[HSE06] Ca4Mg2As2BiSb (space group Cm): computed smallest direct gap = 1.655 eV
[HISS] C4H5N3Se (space group P-1), at 3 GPa: computed smallest direct gap = 4.746 eV
[HSE06] Mg2Pb3GeSn2Se8 (space group C2/m): computed smallest direct gap = 0.464 eV
[r2SCANh] MgAl2SnO6 (space group R3): computed smallest direct gap = 5.155 eV
[HSE06] wurtzite ZnTe (space group P63mc), -3% biaxial strain in the (11-20) plane: computed smallest direct gap = 2.124 eV, hole effective mass mh* harmonically averaged over directions = 0.334 m_0, E_strained − E_unstrained = 15.29 meV/atom, mean in-plane stress (negative in compression) = -2.733 GPa; vs lab value: ZnTe (P63mc): band gap 2.3 eV (nanostructure, micro-photoluminescence of single nanowires at room temperature); unstrained ZnTe (phase not stated): hole mass 0.6 m_e (300 K, zincblende and wurtzite not distinguished)
[B3LYP] InSbF6 (space group C2/m), -1.5% uniaxial strain along [100]: computed smallest direct gap = 5.246 eV
[HSE06] Cs2LiLuI6 (space group Fm-3m): computed smallest direct gap = 4.347 eV
[HSE06] In2Al5P5Sb2 (space group R3m): computed smallest direct gap = 1.189 eV